compound; symmetry; system; functional; cell volume per atom [Å^3/atom]; lab value
rhombohedral W₃HfRb₂O₁₂; R3̄m, no. 166; -; r2SCAN meta-GGA; 15.6; -
Ac2ZnIn; Fm-3m; -; r2SCAN meta-GGA; 32.7; -
orthorhombic NbHfB₄; Immm, no. 71; -; r²SCAN+rVV10; 9.5; -
hexagonal indium(II) telluride; P6₃/mmc, no. 194; -; r2SCAN meta-GGA; 37.6; InTe (Fm-3m): volume = 29.22 Å³/atom (diffraction)
triclinic VSn₈Hg₇Ag₁₆Se₃₂; P1, no. 1; -; r²SCAN+rVV10; 27.3; -
monoclinic Co₇PbB₁₆O₃₂; C2, no. 5; -; r²SCAN+U; 8.3; -
tetragonal InCu₂Zr₂; P4₂/mnm, no. 136; -; r2SCAN meta-GGA; 17.8; -
CsCl-type FeV; -; non-spin-polarized; r2SCAN meta-GGA; 11.5; FeV (Pm-3m): volume = 12.32 Å³/atom (diffraction)
orthorhombic HfY₂O₅; Pnma, no. 62; -; HSE06 hybrid DFT; 13.7; -
tetragonal Ga₃LiAs₂Te₂; P4̄m2, no. 115; -; r²SCAN+rVV10; 25.6; -
orthorhombic NbHfB₃; Cmcm, no. 63; -; GGA-PBEsol; 10.3; -
MnP-type RhSb; -; -; r2SCAN meta-GGA; 18.7; volume = 18.23 Å³/atom (diffraction)
orthorhombic WAl₂₀Y₁₁O₄₈; F222, no. 22; -; r2SCAN meta-GGA; 10.8; -
Y2PdCu3; Pmc21; no spin; r2SCAN meta-GGA; 18.2; -
rhombohedral Mo₃N₂; R3̄m, no. 166; -; r²SCAN+rVV10; 11.1; -
orthorhombic Sc₃Sb₂Te; Immm, no. 71; -; r²SCAN+rVV10; 25.2; -
CeFe2Si2; I4/mmm; -; r2SCAN meta-GGA; 16.4; -
orthorhombic Mg₅BaGe₂; Immm, no. 71; -; r2SCAN meta-GGA; 24.3; -
monoclinic GaCoCe; C2/m, no. 12; -; GGA-PBEsol; 17.6; -
Li2PbGeS4; I-42m; -; r²SCAN+rVV10; 20.6; -
Pd15InBi4; P4/mmm; -; MS2; 16.5; -
cubic InErF₆; Fm3̄m, no. 225; -; r²SCAN+rVV10; 18.6; -
monoclinic Nb₈Co₈CaSr₁₅O₄₈; Cm, no. 8; -; r²SCAN+U; 11.7; -
tetragonal Ga₃IrSr; I4mm, no. 107; -; r2SCAN meta-GGA; 20.3; -